Computed values

HSE gives BaSr3Cl8 (space group Pm-3m) a calculated band gap of 6.55 eV.

Experimentally, PbO (P4/nmm) has a band gap of 1.92 eV (α-PbO litharge, tetragonal). HSE06@PBE gives PbO (space group P4/nmm) a calculated band gap of 2.04 eV.

As measured, bulk AlN (zincblende, F-43m) has a band gap of 5.4 eV (298 K). r2SCAN+rVV10 predicts that a (110) slab of AlN (space group F4̄3m, No. 216) (film 4.6 angstroms in thickness) has a calculated band gap of 2.04 eV.

GGA-PBE predicts that a (100) slab of RbMoRuAs₂ (space group I4̄m2, No. 119) (film 5.8 angstroms in thickness) has a calculated band gap of 0.00 eV.

DFT-LDA gives a sheet of ZnSnI4Br2 a calculated band gap of 1.12 eV.

Experiment gives bulk SiC (hexagonal, P63mc) a band gap of 3.26 eV. HSE06@PBE predicts that a sheet of SiC (space group P-6m2) (3 layers) has a calculated band gap of 2.78 eV.

Experiment gives GeS (Pnma) a band gap of 1.6 eV (nanostructure, 60 layers, absorption edge). PBE0@PBE gives an atomically thin sheet of orthorhombic GeS (1 layer thick) a calculated band gap of 2.94 eV.

HSE03 gives the (11-20) surface of GaAl4P5 (space group R3m) (7.7 Å film) a calculated band gap of 1.85 eV.